DFT results

monoclinic Sc<sub>3</sub>ThZrCN<sub>4</sub> [P2<sub>1</sub>/m, #11]
functional: DFT (r2SCAN)
volume: 13 Å³/atom

orthorhombic Ac<sub>3</sub>AlSe<sub>6</sub> [Cmc2<sub>1</sub>, #36]
functional: DFT (r2SCAN)
volume: 32 Å³/atom

SrCuZnGaS4 [P31]
functional: DFT (r2SCAN)
volume: 21 Å³/atom

monoclinic BaNb<sub>2</sub>O<sub>6</sub> (barium metaniobate) [C2/m, #12]
functional: r2SCANh
volume: 16 Å³/atom
experiment: BaNb2O6 (P21/c): volume = 13.86 Å³/atom (diffraction)